We ran PET-MAD-S 1.6 (machine-learned potential) on Ba3Si6N2O12 (space group P-3) (+1% uniaxial strain along [1-100]) and found that its elastic strain energy is 0.549 meV per atom and its σ (uniaxial, tension positive) is 1.279 GPa.
When NaO3F (space group P2_13, No. 198) is calculated with PBEsol, the crystallographic density D_x is 2.498 g/cm3, the mean nearest-neighbor separation is 1.780 Å, the lattice parameter along the a axis is 6.208 Å and the mean distance between the fluorine site and the 3 closest atoms is 2.263 Å.
When ordered Hf0.25Zr0.75O2 (space group Cmmm, No. 65) is calculated with optB88-vdW (remark: doubtful), the hole eff. mass (directional harmonic avg.) is 0.723 m_0.
When Cd2SrIrO6 (space group Fm-3m, No. 225) is calculated with PBEsol, the crystallographic density D_x is 6.785 g/cm3, the mean nearest-neighbor separation is 2.137 Å, the lattice parameter along the a axis is 8.378 Å and the mean distance between the cadmium site and the 12 closest atoms is 2.970 Å.
We ran revPBE on TiTaNb2Co4 (space group Amm2, No. 38) and found that its DOS near E_F (about ±0.2 eV) is 0.909 states/eV per atom.
We ran PBEsol on TlAlF4 (space group I4/mcm) and found that its V/N is 14 Å3/atom. Experiment gives it a volume of 14.11 Å³/atom (diffraction).
When inverse spinel MgGa2O4 (space group Imma, No. 74) is calculated with r2SCAN, the V/N is 10 Å3/atom.
When a 2D sheet of ordered WS1.5Se0.5 (uniaxial ε = +1.5% along the shortest lattice translation) is calculated with PBEsol, the elastic strain energy is 2.695 meV per atom and the uniaxial membrane stress (negative in compression) is 2.006 N/m.
We ran EAM (force field) on B2 AlCo (space group Pm-3m) and found that its incompressibility is 131 GPa. In experiments on it, the bulk modulus is 162 GPa (CsCl type).
We ran PBEsol on NaIn3 (space group Pm-3m, No. 221) (in the NaPb3 lattice) and found that its mean nearest-neighbor separation is 3.429 Å and its mean distance between the indium site and the 12 closest atoms is 3.429 Å.
We ran PET-OMAD-S (machine-learned potential) on ordered Sr1.5Ca1.5AuHg (space group Amm2, No. 38) and found that its V/N is 30 Å3/atom.
When beta-Mg3As2 (space group P-3m1) is calculated with PBEsol, the V/N is 21 Å3/atom. When Mg3As2 (Pn-3m) is measured, the volume is 22.70 Å³/atom (diffraction).
We ran PET-MAD-S 1.6 (machine-learned potential) on Mg3GaP (space group Pm-3m) and found that its lowest optical phonon frequency at Γ (imaginary shown as negative) is -95.98 cm⁻¹.
We ran PBE on La2ScAlO6 (space group R-3, No. 148) (under biaxial strain of +1.6% in the (0001) plane) and found that its lattice parameter along the a axis is 5.707 Å, its c-axis length is 13.41 Å, its crystallographic density D_x is 5.871 g/cm3, its mean nearest-neighbor separation is 2.068 Å, its smallest first-neighbour distance of oxygen is 1.955 Å and its d_max from O to its first coordination shell is 2.112 Å.
When Ga2BP3 (space group Imm2, No. 44) (under biaxial strain of +3% in the (001) plane) is calculated with PBEsol, the V/N is 17 Å3/atom.
We ran PBE on Cd3B2Ge3C2 (space group P-6m2, No. 187) and found that its DOS near E_F (about ±0.2 eV) is 0.339 states/eV per atom.
When Cs2SnBr6 (space group Fm-3m, No. 225) (in the Cs2SnI6 lattice) is calculated with r2SCAN0, the calculated lowest direct bandgap is 3.838 eV.
When ordered PbS0.125Te0.875 (space group Pmmm, No. 47) is calculated with PBEsol, the calculated E_gap is 0.4 eV.
We ran r2SCAN+D3(BJ) on ordered W0.5Mo0.5SSe (space group Pm, No. 6) (remark: doubtful: it includes the strain energy of another functional's geometry) and found that its formation enthalpy is -0.8 eV atom⁻¹.
We ran LDA on ordered Sc0.8Al0.1In0.1N (space group P2/m, No. 10) (under biaxial strain of +1.5% in the (001) plane) and found that its d_max from In to its first coordination shell is 2.270 Å and its (001) out-of-plane strain is -0.737 %.
When MoCoAl2 (space group P4/mmm) is calculated with MACE-MPA-0 (machine-learned potential), the V/N is 13 Å3/atom.
We ran PET-OMAD-S (machine-learned potential) on ordered Ta0.5Nb0.5N (space group P3m1, No. 156) and found that its G_VRH is 42.29 GPa, its polycrystalline Young's modulus (Hill) is 120.1 GPa, its C11 is 263.7 GPa, its C12 is 209.1 GPa, its C13 is 231.0 GPa and its C33 is 507.9 GPa.
When ordered Sn0.25Ge0.75Te (space group C2/m, No. 12) is calculated with LDA (remark: without LO-TO splitting), the highest Γ-point phonon frequency is 157 cm⁻¹.
We ran r2SCAN on Ba4Y2ScGaSe10 (space group Cm) and found that its crystallographic density D_x is 5.080 g/cm3, its mean nearest-neighbor separation is 2.780 Å, its lattice parameter along the a axis is 18.31 Å, its lattice constant b is 4.279 Å, its c-axis length is 13.62 Å and its β (conventional cell) is 91.89 deg.